Compound & Space group & System & observed & Functional & Remark & Result \\
\hline
BaMgO2 & P4/nmm, #129 & - & - & rigid-ion Morse (force field) & - & cell volume per atom 15.2 A^3/atom \\
zinc-blende CdSe & F-43m, #216 & +3% uniaxial deformation along [110], cell otherwise fixed & - & SevenNet-l3i5 (machine-learned potential) & - & lowest q = 0 optical phonon frequency ν_opt (minus sign if imaginary) 151.7 cm-1 \\
SbNbO4 & I41/a, #88 & - & - & r2SCAN+D3(BJ)-ATM & - & highest Gamma-point phonon wavenumber of the calculated cell 765.0 cm-1 \\
Rb3KI4 & Cmmm, #65 & - & - & r2SCAN+D3(BJ)-ATM & without LO-TO splitting & highest-frequency Γ mode without LO–TO splitting 108 cm-1 \\
Sn3C5 & P-43m & - & - & HSE06 & doubtful & computed min. direct gap 0.954 eV \\
La2AsTe & R-3m, #166 & under biaxial strain of -0.5% in the (11-20) plane & - & r²SCAN & - & lowest q = 0 optical phonon frequency ν_opt (minus sign if imaginary) 97.93 cm-1 \\
In2AlN3 & I-4m2 & +0.75% biaxial strain in the (001) plane & - & evGW0@PBEsol & - & computed min. direct gap 1.209 eV \\
Cs4HFBr2 & P2/m & - & - & PBEsol & - & incompressibility 13 GPa \\
Hf4InPtN2 & P-6m2 & - & - & PET-OMat-S (machine-learned potential) & - & elastic constant C44 87.84 GPa; VRH Poisson's ratio 0.292; longitudinal acoustic velocity (polycrystalline average) 4.402 km s⁻¹; isotropic aggregate VS 2.384 km s⁻¹; Debye temperature derived from elastic moduli 313.4 K \\
Mg3ZnCd & Cm, #8 & - & - & PET-MAD-S 1.6 (machine-learned potential) & - & highest Gamma-point phonon wavenumber of the calculated cell 295.8 cm-1 \\
Y2Sc3In2N7 & R3m, #160 & - & - & PBEsol & doubtful & average high-frequency dielectric constant 9.969; polarization-averaged long-wavelength refractive index 3.157 \\
TiTa2CN2 & P3m1, #156 & - & - & HSE06 & - & DOS within ~0.2 eV of EF 0.292 states/eV per atom; spin polarisation of the electronic states near the Fermi level 53.68 %; maximum atom-resolved spin moment 0.422 μB \\
TaRh2 & P63/mmc, #194 & - & - & HSE06 & - & DOS within ~0.2 eV of EF 0.656 states/eV per atom \\
ZrGeO4 & Cmmm, #65 & under 4 GPa pressure & ZrGeO4 (I41/a) at ambient pressure: volume = 10.41 Å³/atom (diffraction) & r²SCAN & - & cell volume per atom 11.0 A^3/atom \\
In4BPAs4 & Imm2, #44 & - & - & r²SCAN & - & E_f -0.12 eV atom⁻¹ \\
Ta3MoGeP3 & Amm2, #38 & - & - & PBEsol & - & Debye temperature derived from elastic moduli 437.3 K \\